First-principles data

formula	symmetry	method	remark	result	experimental value
CdI2-type VCl2	P-3m1	LDA	in its own antiferromagnetic order	magnetization M 0.00 Bohr magnetons per atom	-
NaV2O4	C2/c	B3LYP	-	magnetization M 0.43 Bohr magnetons per atom	-
NbF5	C2/m	HSE06	it relaxed far from the starting structure	calculated E_gap 7.20 eV	-
pyrite-type NiS2	Pa-3	MACE-MPA-0 (a learned potential that was trained on PBE), at its own relaxed structure and not DFT's	-	V/N 14.7 Å³/atom	volume 15.24 Å³/atom (135 K, diffraction)